We ran r²SCAN+U+rVV10 on TiGe2F8 (space group C2/m) (remark: has imaginary modes; without LO-TO splitting) and found that its highest Γ-point phonon frequency is 598 cm-1. When AuPS4 (space group P-1) is calculated with r²SCAN+rVV10 (remark: without LO-TO splitting), the highest Γ-point phonon frequency is 600 cm-1. When ZrTeS2 (space group P2_1/m) is calculated with r²SCAN+rVV10 (remark: without LO-TO splitting), the highest Γ-point phonon frequency is 335 cm-1. When Ba3CuTa2O9 (space group C2/m) is calculated with r²SCAN (remark: has imaginary modes; without LO-TO splitting), the highest Γ-point phonon frequency is 815 cm-1. When Er2O2(CN2) (space group P-3m1) is calculated with r²SCAN (remark: without LO-TO splitting), the highest Γ-point phonon frequency is 2141 cm-1. When MnOF2 (space group P2_1/c) is calculated with r²SCAN+U (remark: without LO-TO splitting), the highest Γ-point phonon frequency is 1352 cm-1. When SrScAsH2 (space group Cmcm) is calculated with r²SCAN (remark: without LO-TO splitting), the highest Γ-point phonon frequency is 1221 cm-1. When CoAl3 (space group Pnma) is calculated with r²SCAN (remark: without LO-TO splitting), the highest Γ-point phonon frequency is 438 cm-1. We ran r²SCAN on CaO (remark: without LO-TO splitting) and found that its highest Γ-point phonon frequency is 284 cm-1. In the lab, it shows a highest zone-centre phonon of 295 cm⁻¹ (infrared dielectric response). When Na5InS4 (space group P2_1/m) is calculated with r²SCAN (remark: without LO-TO splitting), the highest Γ-point phonon frequency is 314 cm-1. We ran r²SCAN+rVV10 on ordered Ba0.2Sr0.8Te (space group I4/mmm) (remark: without LO-TO splitting) and found that its highest Γ-point phonon frequency is 144 cm-1. We ran r²SCAN on elpasolite-type (NH4)2NaInF6 (remark: has imaginary modes; without LO-TO splitting) and found that its highest Γ-point phonon frequency is 3483 cm-1. When DyAsTe (space group Pnma) is calculated with r²SCAN (remark: without LO-TO splitting), the highest Γ-point phonon frequency is 227 cm-1. When delafossite YbAgO2 is calculated with r²SCAN (remark: without LO-TO splitting), the highest Γ-point phonon frequency is 606 cm-1. We ran r²SCAN+rVV10 on AgScTe2 (space group P-42_1m) (remark: without LO-TO splitting) and found that its highest Γ-point phonon frequency is 201 cm-1. When YbBr2 (space group Pbca) is calculated with r²SCAN+rVV10 (remark: without LO-TO splitting), the highest Γ-point phonon frequency is 167 cm-1. When BaAg2SiSe2S2 (space group C2) is calculated with r²SCAN+rVV10 (remark: without LO-TO splitting), the highest Γ-point phonon frequency is 518 cm-1. We ran r²SCAN on Co5Ga3 (space group Cmmm) (remark: without LO-TO splitting) and found that its highest Γ-point phonon frequency is 287 cm-1. When Y2MgPdO6 (space group P21/c) is calculated with r²SCAN (remark: without LO-TO splitting), the highest Γ-point phonon frequency is 638 cm-1. We ran r²SCAN on Ti2ZnC MAX phase (remark: without LO-TO splitting) and found that its highest Γ-point phonon frequency is 639 cm-1. We ran r²SCAN on ScTe (space group P6_3/mmc) (remark: without LO-TO splitting) and found that its highest Γ-point phonon frequency is 218 cm-1. When tr6-CaSi2 is calculated with r²SCAN (remark: without LO-TO splitting), the highest Γ-point phonon frequency is 449 cm-1. When CaSi2 (R-3m) is measured, the highest zone-centre phonon is 415 cm⁻¹ (layered Zintl phase, powder, Raman spectroscopy). When KTlO (space group C2/m) is calculated with r²SCAN (remark: without LO-TO splitting), the highest Γ-point phonon frequency is 369 cm-1. When AlTa(PO4)2(SO4) (space group Cc) is calculated with r²SCAN (remark: without LO-TO splitting), the highest Γ-point phonon frequency is 1362 cm-1.